Formula & Space group & Theory & ν (Hill average) & Polycrystalline longitudinal sound velocity [km s⁻¹] & Transverse wave speed c_T in a polycrystalline solid [km s⁻¹] & θ_D from elastic constants [K] & lab value \\
\hline
FeSi-type TcSi & - & GGA-PBEsol & 0.301 & 7.106 & 3.794 & 533.7 & - \\
MgTe & Fm-3m & GGA-PBEsol & 0.229 & 4.393 & 2.606 & 291.1 & - \\
K2Te & Fm-3m & GGA-PBEsol & 0.296 & 3.041 & 1.636 & 154.4 & - \\
fluorite-type SrCl2 & - & DFT-LDA & 0.332 & 4.459 & 2.238 & 251.7 & Poisson's ratio = 0.327 (fluorite, 298 K, Hill average of single-crystal constants, Brillouin scattering elastic constants), longitudinal speed of sound = 4.3 km/s (195 K, orientational average), transverse speed of sound = 2.178 km/s (fluorite, 300 K, Hill average from single-crystal constants, resonance), Debye temperature = 236.7 K (fluorite, single crystal, 298 K, from elastic constants, isotropic Hill average from single-crystal elastic constants, Brillouin scattering) \\